tetragonal WRuAg2 in #119
functional: r2SCAN meta-GGA
frequency of the lowest Γ-point optical mode (negative values denote imaginary frequencies): 92.57 cm-1

cubic CaAgLaGa in #216
functional: PBEsol+D3
heat of formation: -0.48 eV/atom

tetragonal Sr4Ag2N in #139
functional: GGA-PBEsol
frequency of the lowest Γ-point optical mode (negative values denote imaginary frequencies): 54.08 cm-1
basal-plane resistivity due to electron-phonon scattering at 300 K: 28.17 μΩ·cm
ρ_ph(300 K) along c: 43.58 μΩ·cm
λ_e-ph: 0.231
electron mean free path (EMFP) at 300 K: 10.61 nm

cubic Sc6Ga2O in #225
functional: GGA-PBEsol
resistivity ρ at 300 K: 58.6 μΩ·cm

tetragonal CsRbGeBr4 in #107, -1% biaxial strain in the (110) plane
functional: HSEsol
calculated smallest valence-to-conduction band gap at the same k-point: 1.635 eV

cubic Mn2CoAl in #216
functional: PBEsol+SOC
magnetization M: 1.77 μB/atom
experiment: saturation moment per atom = 0.5 μB (polycrystal, 5 K, SQUID magnetometry)

NaAuTe in F-43m
functional: GGA-PBEsol
polycrystalline longitudinal sound velocity: 2.578 km s⁻¹
transverse elastic wave velocity in the polycrystal: 0.711 km s⁻¹
θ_D from elastic constants: 82.43 K

monoclinic MgAu2F8 in #12, -1.5% biaxial strain in the (001) plane
functional: r2SCAN meta-GGA
calculated bandgap: 2.08 eV

trigonal InSb3N2As2 in #156
functional: r²SCAN-L
m_e*: 0.62 m_0

cubic SrGeF6 in #225
functional: HSE06 hybrid DFT
heat of formation: -3.21 eV/atom

cubic V3Ag in #223
functional: GGA-PBEsol
calculated bandgap: 0.00 eV

tetragonal K2CaMgAs2 in #115
functional: GGA-PBEsol
remark: doubtful
mean high-frequency relative permittivity: 6.517
direction-averaged n(0): 2.553

orthorhombic V2Ni2PtPd in #25
functional: CHGNet 0.3.0 (machine-learned potential)
remark: without LO-TO splitting
highest phonon wavenumber at q = 0 (without LO–TO splitting): 211 cm-1

trigonal MgZn2S3 in #156
functional: HSE06 hybrid DFT
calculated bandgap: 3.56 eV

W4S5Se3 in P3m1, at 0.5 GPa
functional: HSE06+D3(BJ)
frequency of the lowest Γ-point optical mode (negative values denote imaginary frequencies): 23.86 cm-1

monoclinic Ba2SrPbSe4 in #10
functional: GGA-PBEsol
remark: doubtful
m_e*: 0.43 m_0